{"compound": "ferruccite (NaBF4)", "space_group": "Cmcm", "system": "+0.5% biaxial strain in the (100) plane", "method": "PBEsol", "longest F–X distance (X = first-shell neighbor) [Å]": 1.406, "strain along the (100) plane normal [%]": -0.190}
{"compound": "Ge₇Si", "space_group": "P3m1", "system": "-2.25% uniaxial strain along [11-20]", "method": "GFN1-xTB (tight binding)", "remark": "without LO-TO splitting", "highest optical phonon frequency at Γ [1/cm]": 326}
{"compound": "Li₄CaCdGe₂ (lithium calcium cadmium germanide)", "space_group": "R3̄m", "system": "+2% biaxial strain in the (0001) plane", "method": "PBEsol", "electronic DOS in a window of about ±0.2 eV centered on the Fermi energy [states/eV per atom]": 0.247}
{"compound": "BC2N", "space_group": "P2221", "system": "-2.4% biaxial strain in the (010) plane", "method": "PBEsol", "theoretical Eg (direct) [eV]": 2.015}
{"compound": "In5SbSe2Te7", "space_group": "P3m1", "method": "r2SCAN+D3(BJ)", "volume [A^3/atom]": 30.2}
{"compound": "rock-salt ScN", "lab value": "volume 11.39 Å³/atom (diffraction)", "method": "revPBE", "volume [A^3/atom]": 11.7}
{"compound": "CdHgZn₂S₄ (cadmium mercury zinc sulfide)", "space_group": "Cm", "method": "PBEsol", "wavenumber of the lowest-lying optical phonon at the Brillouin zone centre (negative if imaginary) [1/cm]": 29.53}
{"compound": "In₅ScN₆ (indium scandium nitride)", "space_group": "Pmm2", "method": "MACE-MPA-0 (machine-learned potential)", "formation energy from the elements [eV per atom]": -0.22}
{"compound": "YGaAs₂ (yttrium gallium arsenide)", "space_group": "P3m1", "system": "at 4 GPa", "method": "PET-MAD-S 1.6 (machine-learned potential)", "volume [A^3/atom]": 26.5}
{"compound": "Sn3GeO4", "space_group": "C2/m", "method": "rev-vdW-DF2", "harmonic mean of the directional hole effective masses [m_0]": 1.507}
{"compound": "Sc2GaN3", "space_group": "P3m1", "system": "P3m1 order with 17% unlike pairs", "method": "PBEsol", "formation energy from the elements [eV per atom]": -1.36}
{"compound": "Pb₂TiSnO₆ (lead titanium tin oxide)", "space_group": "I4/m", "system": "+1% biaxial strain in the (110) plane", "method": "LDA", "average electron effective mass [m_0]": 0.32}
{"compound": "VNbO₄ (vanadium niobium oxide)", "space_group": "Cmmm", "system": "-1% biaxial strain in the (100) plane", "method": "PBE", "a [Å]": 6.646, "length of lattice vector b [Å]": 6.663, "cell length c [Å]": 2.972, "density [g/cm^3]": 5.245, "mean nearest-neighbour distance [Å]": 1.989, "shortest V–X distance (X in the first shell) [Å]": 1.985}
{"compound": "Ti4CrFe2Pt", "space_group": "R3m", "method": "PBE", "density [g/cm^3]": 8.262, "mean nearest-neighbour distance [Å]": 2.525, "a [Å]": 4.285, "cell length c [Å]": 20.87, "mean distance d_avg of the 14 nearest atoms from the Pt site [Å]": 2.821}
{"compound": "Cu-Co compound CuCo₂", "space_group": "P3̄m1", "method": "PET-OMat-S (machine-learned potential)", "volume [A^3/atom]": 11.2}
{"compound": "VOTe", "space_group": "Pmn2₁", "system": "on the lattice of VOSe", "method": "PBEsol", "mean nearest-neighbour distance [Å]": 2.132, "mean distance d_avg of the 2 nearest atoms from the Te site [Å]": 2.659}